DFT results

* trigonal CGe4Si [No. 156]: PBE density of states within about 0.4 eV of the Fermi level 0.115 states/eV per atom
* MgSiTe3 [R3m], sheet, 1 layer: rVV10 (remark: doubtful) work function 5.69 eV
* rhombohedral AsCd2I [No. 160]: PET-OMat-S (machine-learned potential) bulk modulus 17 GPa
* monoclinic Al7AsP6 [No. 8], neutral P vacancy (V_P) (site 4 of 6), 42-atom cell, from the pure elements: r2SCAN+rVV10 (remark: doubtful: it includes the strain energy of another functional's geometry) formation energy 4.80 eV
* monoclinic NiPdPt4Si3 [No. 6]: PBE volume 14.2 Å³/atom
* monoclinic Co4Ir (001) surface [No. 12], 5.4 Å film: PBE work function 4.40 eV
* trigonal ordered Mg0.75Zn0.25O (11-20) surface [No. 156], 6.4 Å film: PBE0@PBE ionization potential 7.26 eV
* orthorhombic tungsten disulfide [No. 31], two-dimensional crystal, 1 layer: PBE+D3(BJ) cleavage energy 0.56 J/m2
* trigonal GaHSiSr [No. 156]: r2SCAN volume 18.7 Å³/atom [expt.: volume 19.00 Å³/atom (diffraction)]
* hexagonal MoS2Se2W [No. 187], Sc-on-W substitution (Sc_W), 1 in 4: PBE calculated widest gap near the Fermi level 0.243 eV, calculated gap between filled and empty levels 0.000 eV [expt.: MoS2Se2W (alloy, P63/mmc): optical gap 1.74 eV (nanostructure, UV-Vis absorbance)]
* hexagonal MoSeTe [No. 186], two-dimensional crystal, 2 layers: PBE calculated smallest direct gap 0.771 eV
* SeTeZr, two-dimensional crystal: PW91 (remark: doubtful: it includes the strain energy of another functional's geometry) formation energy -1.14 eV/atom
* trigonal S2SeTe3Zn6 [No. 157]: r2SCAN+D4 (remark: doubtful: it includes the strain energy of another functional's geometry) formation energy -0.68 eV/atom
* HfZr5N6 [C2/m], (010) surface, 4.8 Å film: r2SCAN work function 3.03 eV
* TiNiSi2 [Pmn21], (100) surface, 3.8 Å film: LDA density of states within about 0.2 eV of the Fermi level 0.594 states/eV per atom
* scandium aluminate perovskite (001) surface [No. 62], 7.5 Å film: PBE calculated band gap 3.62 eV